PET-OMat-S (machine-learned potential) run on Co4Mn2GaSi (space group #123), 1/1 SL finished: cell volume per atom = 11.4 A^3/atom
OFR2 run on Sc2VPO8 (space group #13), 2/2 SL finished: effective mass of electrons = 2.09 m0
RPA@r2SCAN run on Hf2Ru2SiGe (space group #187), 1/1 SL finished: ΔEf = -0.59 eV per atom
PET-OMat-S (machine-learned potential) run on ordered W0.5Mo0.5Ru (space group #123) finished: elastic stiffness coefficient c44 = 145.8 GPa, frequency of the highest optical mode at Γ in the computed cell = 204.5 cm⁻¹, isotropic Poisson ratio (VRH) = 0.320, longitudinal wave speed cL in a polycrystal = 5.627 km/s, transverse elastic wave velocity in the polycrystal = 2.896 km/s, Debye temperature (elastic) = 392.2 K
r2SCAN+rVV10 run on V2CoIrNi2Si6 (space group #7), 2/2 SL finished: cell volume per atom = 13.6 A^3/atom
PET-OMat-S (machine-learned potential) run on TiSe2 (space group #227) finished: cell volume per atom = 22.5 A^3/atom; vs measured: TiSe2 (P-3m1): volume 21.80 Å³/atom (diffraction)
PBEsol run on YBiO3 (space group #164), 2/2 SL finished: elastic stiffness coefficient c33 = 166.1 GPa, elastic stiffness coefficient c44 = 61.74 GPa, isotropic Poisson ratio (VRH) = 0.369, longitudinal wave speed cL in a polycrystal = 4.887 km/s, transverse elastic wave velocity in the polycrystal = 2.227 km/s, Debye temperature (elastic) = 308.3 K
PBEsol run on Ga2S2Te (space group I41md) finished: cell volume per atom = 25.1 A^3/atom
LDA (VWN) run on K2ScInO4 (space group #164), 1/1 SL finished: mh* (harmonic average over directions) = 1.179 m0
r²SCAN run on Co2TiSi2 (space group #139) finished: cell volume per atom = 12.6 A^3/atom
PET-OMat-S (machine-learned potential) run on Ti2Ni2SiGe (space group Pmc21), 4 + 4 superlattice finished: cell volume per atom = 13.6 A^3/atom
BEEF-vdW run on ZrTaNbN (space group #11), 2/2 SL finished: reflectivity at 589 nm = 58.98 %, index of refraction at 589 nm = 2.628, 589 nm extinction coefficient = 3.531, index of refraction at 193 nm = 1.572, 193 nm extinction coefficient = 2.308
TPSS run on Ag4Au2InSn (space group #156), 2/2 SL finished: cell volume per atom = 19.0 A^3/atom
r²SCAN run on Ni2GaSnAl (space group P2/m), 1 + 1 superlattice finished: ρ = 7.413 g/cm^3, average nearest-neighbour interatomic distance = 2.463 Å, unit cell dimension a = 5.008 Å, lattice parameter b = 4.145 Å, unit-cell edge length c = 7.182 Å, conventional unit-cell parameter β = 90.41 deg
PET-OMAD-S (machine-learned potential) run on TiTaRe2Mo2 (space group #44), 1/1 SL finished: cell volume per atom = 16.2 A^3/atom
HSE06 run on Pt5Pb (space group #65) finished: theoretical band gap Eg = 0.00 eV
LAK run on CaTlSCl, ultrathin sheet, bilayer, one layer rotated by 180°, Tl directly above S (remark: doubtful) finished: CBM depth below vacuum = 6.30 eV
PBEsol run on Nb2Co4AlGa (space group #123), 1/1 SL finished: magnetic moment = 0.50 μ_B/atom
PBEsol run on Ti2Ni3CuGa2 (space group #156) finished: ΔEf = -0.47 eV per atom
r²SCAN run on ScAlTe3 (space group Pmm2), 2 + 2 superlattice finished: cell volume per atom = 39.0 A^3/atom
mBEEF run on PdCuIn2Bi (space group #156) finished: mean density of states in a window of roughly ±0.4 eV centred on EF = 0.382 states/eV per atom
PBEsol run on ordered Mo0.5W0.5Fe3 (space group #12), 2/2 SL finished: ΔEf = 0.06 eV per atom
r2SCAN+D3(BJ) run on SnTe2 (space group #164) finished: mean density of states in a window of roughly ±0.4 eV centred on EF = 0.505 states/eV per atom
HSE06 run on TaWRh4Ni2 (space group #38), 3/3 SL finished: ΔEf = -0.41 eV per atom
BEEF-vdW run on Ti4AlGaO2 (space group #187), 1/1 SL finished: mean density of states in a window of roughly ±0.4 eV centred on EF = 0.645 states/eV per atom
PBEsol run on TaTiSi2 (space group #11), 4/4 SL finished: ΔEf = -0.67 eV per atom
PET-OMat-S (machine-learned potential) run on Cs4Cd4P2BiSb (space group #99), 2/2 SL finished: cell volume per atom = 35.3 A^3/atom
rev-vdW-DF2 run on PtSe2 (space group R-3m) finished: cell volume per atom = 22.8 A^3/atom; vs measured: PtSe2 (P-3m1): volume 20.18 Å³/atom (diffraction)
SevenNet-0 (machine-learned potential) run on Sc4CoZnAl2 (space group #166) finished: bulk modulus B = 73 GPa
WC run on MnFe2Ge (space group #123) finished: mean density of states in a window of roughly ±0.4 eV centred on EF = 0.804 states/eV per atom, DOS spin polarization near EF = -14.33 %, maximum site-projected spin moment = 2.201 μB, magnetocrystalline anisotropy energy E_MCA (positive favors an easy axis) = -0.059 meV per atom, volumetric magnetocrystalline anisotropy Kmc (positive for easy axis, negative for easy plane) = -0.805 MJ/m³, orbital magnetic moment of the most magnetic element = 0.030 μB
r²SCAN run on ZnGa2Se2S2 (space group Cmm2), 1 + 1 superlattice finished: ΔEf = -0.82 eV per atom
AM05 run on AgIn3As2Se2 (space group P-4m2) (remark: doubtful: it includes the strain energy of another functional's geometry) finished: ΔEf = -0.31 eV per atom